LDA predicts that CsRbLi2Te2 (#99) has a bulk modulus B0 of 21 GPa. r²SCAN+SOC gives Ta2As2P (#8) an electronic density of states near the Fermi level (within about 0.2 eV) of 0.537 states/eV per atom. r2SCAN gives molybdenum digermanide (#180) ((0001) biaxial strain, ε = -1.5%) an ε⊥ (normal to the (0001) plane) of 0.983 %. vdW-DF2 predicts that Sr2Pd2GeSi (#99) has a spectral reflectance at 589 nm of 51.86 %, an index of refraction at 589 nm of 1.592, an Im(ñ) at 589 nm of 2.551, an index of refraction at 193 nm of 1.395 and an Im(ñ) at 193 nm of 1.478. MACE-MPA-0+D3(BJ) (machine-learned potential) gives C17H22B10 (#2) (1.5 GPa) a volume of 8.8 Å³ per atom. In experiments on C17H22B10 (P-1) at ambient pressure, the volume is 9.63 Å³/atom (293 K, diffraction). SevenNet-0 (machine-learned potential) predicts that Sr2CuPAs (Cmc21) has a volume of 26.5 Å³ per atom. r²SCAN+rVV10 gives CuPtNi2Al2 (#38) ([001] axis strained uniaxially by -0.8%) an electronic density of states near the Fermi level (within about 0.2 eV) of 0.404 states/eV per atom, a total energy per atom referenced to zero strain of 0.319 meV per atom and a longitudinal stress in uniaxial tension (+) or compression (−) of -1.098 GPa. CHGNet 0.3.0 (machine-learned potential) gives PtB2SiO6 (R-3) a lowest zone-center optical phonon frequency (negative if imaginary) of 127.0 cm^-1. MVS gives NpFe2Si2 (#139) (remark: doubtful) an electronic density of states near the Fermi level (within about 0.2 eV) of 0.834 states/eV per atom, a spin polarisation near the Fermi level of -48.48 % and a largest single-site spin moment (m_max) of 3.304 μ_B. PBEsol+DMFT predicts that MnPt9Au2 (#123) ((100) biaxial strain, ε = +1.5%) has a largest local d moment surviving at long times in the paramagnet of 4.027 μ_B and a largest instantaneous d-electron local moment of 4.127 μ_B. HSE06 gives ordered Sn0.375Ge0.625Se (#8) (remark: doubtful: it includes the strain energy of another functional's geometry) an enthalpy of formation of -0.23 eV per atom. HSE06 predicts that TiNb2WCo2 (I4mm) has a volume of 14.6 Å³ per atom. rVV10 predicts that C4H2N4S4 (C2/c) (at 3 GPa) (remark: doubtful: two programs disagree under rVV10) has a conduction-band effective mass of 2.16 m₀. HSEsol predicts that C18H16S2 (#14) (4.5 GPa) has a calculated energy band gap of 3.06 eV. PBEsol gives CrRh2 (#8) an electronic density of states near the Fermi level (within about 0.2 eV) of 1.068 states/eV per atom. HSE06 gives Cu3Ti-type Cu3Sn (remark: doubtful: it includes the strain energy of another functional's geometry) an enthalpy of formation of -0.05 eV per atom. Measurements on Cu3Sn (Pmmn) find a formation enthalpy of -32.8 kJ/mol, or -0.085 eV/atom (orthorhombic Cu3Ti type).